{"compound": "Mg1 O3 Zn2", "space_group": "#8", "system": "(100) biaxial strain, ε = +1.2%", "method": "GGA-PBEsol", "mean atomic volume [Å^3/atom]": 12}
{"compound": "B-niobium pentoxide", "space_group": "#15", "system": "-1% uniaxial deformation along [100]", "method": "GGA-PBEsol", "mean atomic volume [Å^3/atom]": 12, "experiment": "unstrained Nb2O5 (C2/c): volume 11.91 Å³/atom (diffraction)"}
{"compound": "CuSb4AlTe8", "space_group": "C2/m", "system": "-1% uniaxial strain along [010]", "method": "rev-vdW-DF2", "mean atomic volume [Å^3/atom]": 29}
{"compound": "Ge1 Pt1 Zr1", "space_group": "#216", "system": "6 GPa", "method": "GW (G0W0 from PBE)", "calculated bandgap [eV]": 1.7}
{"compound": "In7As6Sb", "space_group": "R3m", "method": "GGA-PBEsol", "mean atomic volume [Å^3/atom]": 29}
{"compound": "Er2Fe2AlSi4", "space_group": "Cmce", "method": "GGA-PBE", "mean atomic volume [Å^3/atom]": 16}
{"compound": "Ag3 Co1", "space_group": "#166", "method": "MACE-MPA-0 (machine-learned potential)", "lowest Γ-point phonon frequency excluding acoustic modes (imaginary reported as negative) [cm-1]": 46.88}
{"compound": "Ge4 Si1 Sn1", "space_group": "#5", "method": "PET-OMAD-S (machine-learned potential)", "mean atomic volume [Å^3/atom]": 21}
{"compound": "Ni1 Ru1", "space_group": "#166", "method": "GGA-PBE", "basal-plane ρλ [10⁻¹⁶ Ω m²]": 4.445, "product of resistivity and electron mean free path along the c direction [10⁻¹⁶ Ω m²]": 4.918}
{"compound": "Ba2TiSnO6", "space_group": "P4/mmm", "system": "-1.5% biaxial strain in the (001) plane", "method": "GGA-PBE", "E(ε) − E(0) [meV/atom]": 6.282, "mean in-plane stress σ_∥ (positive = tensile) [GPa]": -4.755}
{"compound": "Ba2 Cr2 O6 Sr1", "space_group": "#139", "method": "PBE+U", "formation energy [eV/atom]": -2.7}
{"compound": "As2 Fe1 Na1 Ni1", "space_group": "#119", "method": "PET-OMat-S (machine-learned potential)", "formation energy [eV/atom]": -0.3}